DFT results

Calculations on BiGeTe3 in #148 with HSE yield a calculated min. direct gap of 1.01 eV and a bandgap calculated with spin–orbit coupling (SOC) of 0.34 eV.
Calculations on CoNiSi4 in #166 with RPBE yield a DFT (RPBE) adsorption energy for H* of -0.18 eV.
With r²SCAN, we obtain for LaMnFeGe2 in #119 a lowest antisite pair formation energy of 0.07 eV.
With r²SCAN, we obtain for Sc2AuZn16 in #160 a K_0 of 102 GPa.
With r²SCAN+rVV10, we obtain for interstitial N in Sc3SbTe2 in Immm a binding energy of an extra nitrogen atom to the host lattice of 1.40 eV, a ΔV_rel(N_i) of 15.8 Å³ and a change in the cell's net magnetic moment due to a single nitrogen interstitial of 0.00 μ_B.
With r²SCAN+rVV10, we obtain for Tl3PbBi in #12 a cell volume per atom of 30.4 Å³ per atom.
Calculations on β-PtO2 in Pnnm with r²SCAN yield a magnetization M of 0.00 Bohr magnetons per atom.
Calculations on the (011) surface of Sr8Cr7TeO32 in P1 (no spin) with r²SCAN yield a γ_surf of 0.39 J/m^2.
Calculations on BaSi2O2N2 in #60 with r²SCAN+rVV10 yield a rigidity modulus of 50 GPa and a modulus of elasticity in tension of 131 GPa.
Calculations on HfZr in #123 with r²SCAN yield a calculated electronic band gap of 0.00 eV.
Calculations on Fe7Ge3 in #12 with r²SCAN+rVV10 yield a heat of formation of -0.03 eV atom⁻¹.
With r²SCAN, we obtain for the (130) surface of Ti3SbN in Cmcm a γ_surf of 1.09 J/m^2.
With r²SCAN+rVV10, we obtain for In2Zr3Te6 in #12 a cell volume per atom of 30.7 Å³ per atom.
Calculations on a (0 4 1) slab of Dy2Co2In in #65 with r²SCAN yield a γ_surf of 1.23 J/m^2.
Calculations on ScAuIn in #216 with r²SCAN yield a rigidity modulus of 21 GPa and a modulus of elasticity in tension of 59 GPa.
With r²SCAN, we obtain for a neutral vacancy on the Mn sublattice in V3Mn4Al in #229 a ΔM_tot per vacancy of -3.24 μ_B.
With r²SCAN, we obtain for Zr2Se in #62 a K_0 of 125 GPa.
Calculations on Sr4Zr3O10 in #61 with an estimate of Ce³⁺'s light (r²SCAN+U ΔSCF and a learned potential's force constants) yield an estimated Ce³⁺ Stokes shift of 0.63 eV and an estimated PL linewidth of each Ce(III) doublet component at T = 300 K of 315 meV.
Calculations on Ag2CdSnTe2Se2 in #42 with r²SCAN+rVV10 yield a cell volume per atom of 30.3 Å³ per atom.
With r²SCAN+rVV10, we obtain for tetragonal ZrO2 a cell volume per atom of 11.2 Å³ per atom. Experimentally, ZrO2 (P42/nmc) has a volume of 11.16 Å³/atom (diffraction).
With r²SCAN, we obtain for ZnMnF6 in #148 a rigidity modulus of 34 GPa and a modulus of elasticity in tension of 78 GPa.
With r²SCAN, we obtain for KNa2GdBr6 in #146 a calculated electronic band gap of 3.56 eV.
With r²SCAN, we obtain for B2O3 in #167 a calculated electronic band gap of 7.26 eV. Measurements on B2O3 (amorphous) find an optical gap of 7.2 eV.
Calculations on DySCl in #14 with G0W0@r²SCAN, before the exciton (remark: 4f levels left out) yield a calculated G₀W₀ quasiparticle gap (excitonic effects neglected) of 4.42 eV.